First-principles data

With DFT (LDA), we obtain for Bi substituting for Sb (site 2 of 3) in SbS (space group P-3m1) (1 in 18) (remark: doubtful: it includes the strain energy of another functional's geometry) a substitution energy of -0.03 eV.
With DFT-PBEsol, we obtain for the InSn3Bi(010) surface (space group P2_1/m, No. 11) (8.0 Å thick) (remark: doubtful: the cells may differ in a second way, such as a distortion that only some of them made, so their differences needn't come from the stated change) a work function of 4.13 eV.
With MS-B86bl, we obtain for the LaIr2Al2(100) surface (space group P4/nmm, No. 129) (12.8 Å thick) a density of states within about 0.2 eV of the Fermi level of 0.567 states/eV per atom.
With SCAN+rVV10, we obtain for β′-MoO3 (remark: doubtful: it includes the strain energy of another functional's geometry) a formation energy of -2.15 eV per atom. As measured, MoO3 (orthorhombic, Pnma) has a formation enthalpy of -745 kJ/mol (298 K).
Calculations on Rh3NiZn4 (space group P4/mmm) with HISS yield an elastic constant C33 of 266.2 GPa, an elastic constant C44 of 109.0 GPa and a Poisson's ratio (Hill average) of 0.298.
With DFT (r2SCAN), we obtain for BaHf3N4 (space group P6_3/mmc, No. 194) a density of states within about 0.4 eV of the Fermi level of 0.260 states/eV per atom.
With r2SCAN+SOC, we obtain for the TaW(110) surface (space group Fd-3m, No. 227) (4.5 Å thick) a density of states within about 0.2 eV of the Fermi level of 1.023 states/eV per atom.
Calculations on Cs2Cu3SnF12 (space group R-3m, No. 166) with DFT (r2SCAN) (remark: not the ground state) yield a lattice constant a of 7.099 Å and a lattice constant c of 20.41 Å. Experiment gives Cs2Cu3SnF12 (R-3m) a = 7.142, c = 20.381 Å (hexagonal uniform kagome, room-temperature phase, 300 K, hexagonal setting, earlier experiment).
Calculations on Nb3B4 (space group Immm) with r2SCAN+rVV10 yield a formation energy of -0.86 eV per atom.
With PBEsol+D3, we obtain for the La2SnO5(100) surface (space group Pbam, No. 55) (9.8 Å thick) an ionization energy of 5.69 eV.
With r2SCAN+SOC, we obtain for Ta substituting for Ca in Ca2Pd3Ga (space group R-3m) (12.5% Ta) a density of states within about 0.4 eV of the Fermi level of 0.475 states/eV per atom.
Calculations on Sn2TeSeO10 (space group C2, No. 5) with hybrid DFT (HSE06) yield a median energy of the optical transitions of 10.61 eV and an energy of mixing from SnSeO5 and SnTeO5 in the C2/c structure of 7.037 meV/atom.
With MACE-MPA-0+D3(BJ) (machine-learned potential), we obtain for HfPt3S8 (space group C2/m, No. 12) a formation energy of -0.66 eV per atom.
Calculations on the TlMnSbI6(11-20) surface (space group P312, No. 149) (11.3 Å thick) with hybrid DFT (HSE06) yield a magnetic moment of 0.56 μB per atom.
With DFT (r2SCAN), we obtain for Ru substituting for Ir in CaZrIr4Si4 (space group P4/mmm) (1 in 12) a lattice constant a of 4.033 Å, a lattice constant c of 9.859 Å, a mean distance from the doped site to its 4 nearest neighbours of 2.350 Å and a change in volume per atom of 0.070 %.
With DFT-PBEsol, we obtain for the (100) surface of ZrMo4 (space group I4/m) (14.3 Å film) a density of states within about 0.2 eV of the Fermi level of 0.799 states/eV per atom.